Calculated properties

formula & symmetry & case & theory & remark & formation energy from the elements [eV/atom] & measured \\
\hline
delta′-Ti$_{2}$N & - & - & PET-MAD-S 1.6 (machine-learned potential) & - & -1.48 & Ti2N (P42/mnm): formation enthalpy = -397.4 kJ/mol (handbook value quoted as experimental) \\
Mn$_{4}$PbBa$_{3}$O$_{12}$ & P$\bar{3}$m1 & - & GGA-PBE & not the ground state & -2.00 & - \\
HfW$_{2}$S$_{4}$Se$_{2}$ & Cm & - & PET-OMat-S (machine-learned potential) & doubtful: it includes the strain energy of another functional's geometry & -0.84 & - \\
SnGeSi$_{3}$ & Cm & - & LDA & doubtful: it includes the strain energy of another functional's geometry & 0.09 & - \\
TiSiGeNbO$_{8}$ & I$\bar{4}$m2 & - & r²SCAN & - & -2.66 & - \\
CoNiSi$_{2}$ & P4/mmm & - & optB88-vdW & doubtful: it includes the strain energy of another functional's geometry & -0.19 & - \\
Al$_{3}$Ti$_{5}$N$_{8}$ & C2/m & - & PET-OMat-S (machine-learned potential) & - & -1.49 & - \\
TaBiSn$_{2}$O$_{6}$ & Pmm2 & - & MACE-MPA-0 (machine-learned potential) & doubtful: it includes the strain energy of another functional's geometry & -1.84 & - \\
Ni$_{4}$CoSi$_{10}$ & R$\bar{3}$m & - & LAK & doubtful: it includes the strain energy of another functional's geometry & -0.20 & - \\
Ag2CuIn & Pmm2 & - & PBE+SOC & doubtful: it includes the strain energy of another functional's geometry & 0.03 & - \\
cubic PbTiO3 & Pm-3m & started as Pmmm & GGA-PBEsol & - & -2.40 & PbTiO3 (macedonite, P4mm): formation enthalpy = -1198.7 kJ/mol (298.15 K) \\
AlCu$_{2}$Ag & P3m1 & - & r²SCAN & doubtful: it includes the strain energy of another functional's geometry & -0.06 & - \\
AlCuPt & P3m1 & - & GGA-PBE & doubtful: it includes the strain energy of another functional's geometry & -0.33 & - \\
Mg$_{4}$SeTe$_{3}$ & R3m & - & GGA-PBEsol & - & -0.90 & - \\
WHfO$_{5}$ & Cm & - & GGA-PBE & doubtful: it includes the strain energy of another functional's geometry & -2.75 & - \\
NiPdCo$_{2}$Fe$_{2}$ & Cm & - & LDA & - & 0.05 & - \\
Ni$_{2}$PtSi$_{6}$ & P$\bar{3}$m1 & - & GGA-PBE & - & -0.35 & - \\
4H-SiC & - & initial space group P63mc, form 1 & PBE+D3(BJ) & doubtful: it includes the strain energy of another functional's geometry & -0.32 & formation enthalpy = -66.6 kJ/mol, or -0.345 eV/atom (4H) \\
WTaO$_{4}$ & Cmmm & - & r²SCAN & doubtful: it includes the strain energy of another functional's geometry & -2.39 & - \\
Al$_{3}$ScO$_{6}$ & R3 & - & GGA-PBEsol & - & -3.23 & - \\
Zr$_{5}$TiN$_{6}$ & P$\bar{6}$m2 & - & GGA-PBEsol & - & -1.88 & - \\
SnGe$_{2}$Se$_{2}$Te & Immm & - & GGA-PBE & - & -0.21 & - \\
Nb$_{3}$Ru$_{3}$CN$_{5}$ & P4mm & - & GGA-PBEsol & - & -0.32 & - \\
ZrCd3 & Pm-3m & - & GGA-PBEsol & - & -0.14 & - \\
corundum-type Ti$_{2}$O$_{3}$ & - & - & SevenNet-l3i5 (machine-learned potential) & - & -2.91 & formation enthalpy = -1520.8 kJ/mol, or -3.1525 eV/atom (s-A (low-temperature), 298 K) \\
Hf$_{2}$LuCsO$_{6}$ & Pmm2 & - & GGA-PBEsol & - & -3.28 & - \\
Sn$_{2}$Si$_{2}$SO$_{7}$ & Cm & - & LDA & doubtful: it includes the strain energy of another functional's geometry & -2.08 & - \\
PbSi3Ge4 & P3m1 & - & PET-OMAD-S (machine-learned potential) & - & 0.16 & - \\
CdGeCO & P3m1 & - & r2SCAN+rVV10 & - & 0.41 & - \\
Zr2TiO6 & P-3m1 & - & LDA & - & -3.58 & - \\
BaFe2PbO6 & P4/mmm & - & AM05 & doubtful: it includes the strain energy of another functional's geometry & -1.62 & - \\
BiSb$_{3}$Se$_{3}$Te$_{3}$ & Cm & - & PBE+D3(BJ) & - & -0.21 & - \\